Calculated properties

Compound, Symmetry, System, Functional, Remark, "Calculated direct gap Eg,dir [eV]", lab value
monoclinic ordered GeS0.5Te0.5, Cm, "(010)-oriented surface, slab thickness = 4.0 Å", HSE06@PBE, -, 1.855, -
orthorhombic GeS, Pnma, "sheet, 3 layers", PBE0@PBE, -, 2.694, "bulk GeS (Pnma): smallest direct gap = 1.7 eV (single crystal, 20 K, photoreflectance)"
GeSi3, Pmc21, "(010) surface, 13.4 Å film, hydrogen-capped", LDA, -, 0.589, -
α-cristobalite SiO2, P41212, "(100) surface, 10.2 Å film", HSE06, -, 3.793, "bulk SiO2 (P42/mnm): optical gap = 8.75 eV (single crystal, 290 K, optical absorption threshold)"
TeCrO6, Pm, "sheet, 2 layers", r2SCAN, doubtful, 0.801, -
zinc blende aluminum arsenide, -, "(110)-oriented surface, slab thickness = 6.0 Å", HSEsol, -, 1.191, "bulk AlAs (zinc blende, F-43m): smallest direct gap = 3.03 eV (300 K)"
orthorhombic ordered MoSe0.5Te1.5, Pmn21, "2D form, 1 ML", HSE06, -, 1.644, -
monoclinic ordered Mg0.6Zn0.4O, C2/m, "(100)-oriented surface, slab thickness = 12.9 Å", HSE06+D4, -, 0.782, -
rhombohedral SrPbCl4, R-3m, "(11-20)-oriented surface, slab thickness = 7.5 Å", PBE0@PBE, -, 5.545, -
monoclinic ordered Hf0.5Zr0.5S1.5Te0.5, Cm, "2D form, thickness of 5 layers", r²SCAN+D3(BJ), doubtful: the gap is so narrow that the bands may be crossed or inverted, 0.189, -
monoclinic Mg2CdO3, C2/m, -, PBEsol, -, 2.289, -
Sn2PtS3Se3, Cm, "sheet, 1 layer", optB88-vdW, -, 1.113, -
chalcopyrite copper gallium diselenide, -, "(110)-oriented surface, slab thickness = 5.9 Å", PBEsol, -, 0.879, "bulk CuGaSe2 (chalcopyrite, I-42d): band gap = 1.7 eV"
orthorhombic ordered Ge0.5Si0.5O2, Cmmm, -, HSE06, -, 4.571, -
monoclinic ordered Ga0.25Al0.75P0.25Sb0.75, Cm, "(010)-oriented surface, slab thickness = 10.6 Å", HSE06, -, 1.448, -
monoclinic CdSnCl4, C2/m, -, HSE06@PBE, -, 4.150, -
Mo2S3Se, P21/m, -, optB88-vdW, -, 1.448, -
Li3LaBi2, -, "(10-10)-oriented film, thickness ≈ 12 Å, Cu substituted for the outermost Li", HSE06, "doubtful: the step to a band edge, which was taken from another method's bands, may not hold here", 0.452, -
monoclinic Sc5AlN6, C2/m, -, HSE06+D3(BJ), -, 1.458, -
monoclinic ordered Sn0.5Ge0.5SSe, C2/m, -, r²SCAN+D3(BJ), -, 0.769, -
Zn3O2S, Imm2, "(100) surface, 5.2 Å film", HSE06@PBE, -, 3.413, -
WMoS3Te, Pm, "sheet, 1 layer", r²SCAN+D3(BJ), -, 1.734, -
monoclinic ordered Zr0.5Ti0.5O2, P21/m, "(010)-oriented surface, slab thickness = 5.4 Å", PBEsol, -, 3.414, "bulk Zr0.5Ti0.5O2 (alloy, Pbcn): band gap = 3.65 eV (diffuse reflectance at room temperature)"
Sc2O3, C2/m, "(100) surface, 16.9 Å film", HSE06, -, 5.529, "bulk Sc2O3 (cubic, Ia-3): band gap = 6.0 eV"